| compound | space group | system | experimental value | method | remark | computed minimum direct band gap [eV] |
|---|---|---|---|---|---|---|
| tetragonal Lu<sub>2</sub>YLaO<sub>6</sub> | P4/mmm | - | - | HSEsol | - | 2.871 |
| cuprite copper(I) oxide | - | +3% (111) biaxial strain, out-of-plane dimension fixed | unstrained Cu2O (cuprite, Pn-3m): band gap = 2.0 eV | PBE0 | - | 2.564 |
| monoclinic SnSi<sub>4</sub> | C2 | - | - | DFT (r2SCAN) | - | 1.305 |
| tetragonal SnK<sub>2</sub>GeCl<sub>6</sub> | P4/mmm | - | - | DFT (PBE) | doubtful: the gap is so narrow that the bands may be crossed or inverted | 0.070 |
| orthorhombic FeTeSe | Pmn2<sub>1</sub> | uniaxial ε_[010] = +1.5%, ε<sub>⊥</sub> = 0 | - | AM05 | doubtful: the gap is so narrow that the bands may be crossed or inverted | 0.522 |
| trigonal HgCdZnSe<sub>3</sub> | P3m1 | - | - | hybrid DFT (HSE06) | - | 0.928 |
| cubic TiZrBa<sub>2</sub>O<sub>6</sub> | Fm-3m | - | - | PBEsol+U | - | 2.431 |
| WMoO4 | Cm | at 3 GPa | - | PBE0@PBE | - | 2.781 |
| monoclinic BaPCl | Cc | -3% (001) biaxial strain, out-of-plane dimension fixed | - | HSE06@PBE | - | 1.696 |
| tetragonal cesium lead triiodide | - | -4.5% (001) biaxial strain, out-of-plane dimension fixed | - | B3LYP | - | 2.053 |
| Mo2TeS3 | Cm | +3% uniaxial strain along [001], other dimensions held | - | DFT (LDA) | - | 1.257 |
| tetragonal BTO | - | +1.5% (001) biaxial strain, out-of-plane dimension fixed | unstrained BaTiO3 (tetragonal, P4mm): smallest direct gap = 3.05 eV (single crystal, 298 K, from k^2 extrapolation, optical absorption edge) | hybrid DFT (HSE06) | - | 3.598 |
| Ba3SrNb2O9 | P-3m1 | +3% biaxial strain in the (0001) plane, other dimensions held | - | DFT (PBE) | - | 2.773 |
| rhombohedral Zr<sub>3</sub>Hf<sub>2</sub>O<sub>10</sub> | R-3m | - | - | TPSS | - | 3.773 |
| tetragonal Ti<sub>3</sub>CaBa<sub>2</sub>O<sub>9</sub> | P4/mmm | - | - | B3LYP | - | 3.785 |
| Zn3SSeTe | Cm | -2.4% uniaxial strain along [010] | - | TPSS | - | 1.057 |
| Ge3Si | P3m1 | -1% uniaxial strain along [0001] | - | hybrid DFT (HSE06) | - | 0.540 |
| monoclinic Co<sub>2</sub>SbAsS<sub>2</sub> | P2<sub>1</sub> | - | - | DFT (PBE) | - | 0.671 |
| Mo2SeS3 | P3m1 | +1.6% biaxial strain in the (0001) plane | - | DFT (LDA) | - | 1.204 |
| cubic PTO | Pm-3m | - | - | RPBE | - | 1.706 |
| trigonal AlGa<sub>3</sub>N<sub>4</sub> | P3m1 | +2.4% shear deformation between [0001] and [1-100] | AlGa3N4 (alloy, P63mc): band gap = 3.95 eV (film, 106 nm, 300 K, spectroscopic ellipsometry) | PBE0@PBE | - | 4.119 |
| rock-salt CaS | Fm-3m | - | smallest direct gap = 5.34 eV (NaCl type, single crystal, 2 K, direct gap at X point) | GW (G0W0@PBE) | - | 4.931 |
| lead(II) iodide (PbI<sub>2</sub>) | - | 2D form | - | HSE06@PBE | - | 3.544 |
| tetragonal HgCdSe<sub>2</sub> | P-4m2 | at p = 3 GPa | - | B3LYP | - | 1.124 |
| wurtzite aluminum nitride | P6<sub>3</sub>mc | biaxial ε<sub>∥</sub> = -0.75%, (0001) plane | unstrained AlN (P63mc): band gap = 5.9 eV | r2SCAN+D3(BJ) | - | 5.127 |
| tetragonal WSnLi<sub>2</sub>O<sub>6</sub> | P4/m | at p = 5 GPa | - | hybrid DFT (HSE06) | - | 3.816 |
| Al6Se5S | Cm | - | - | HSE06@PBE | - | 2.259 |
| trigonal SnMg<sub>2</sub>S<sub>3</sub> | P-3m1 | - | - | DFT (PBEsol) | - | 1.346 |
| antimony sulfide (Sb<sub>2</sub>S<sub>3</sub>) | - | 2D form, biaxially strained in plane by +1% | - | BLYP+D3 | - | 1.277 |
| tetragonal strontium lanthanum gallate (SrLaGaO<sub>4</sub>) | I4mm | ε_[110] = +2%, uniaxial | - | GW (G0W0@PBE) | - | 5.448 |
| monoclinic YScSi<sub>2</sub>O<sub>7</sub> | C2 | lattice parameters set to ScInSi<sub>2</sub>O<sub>7</sub> values | - | hybrid DFT (HSE06) | - | 6.874 |
| rutile germania | - | - | band gap = 4.68 eV (rutile) | LAK | - | 2.684 |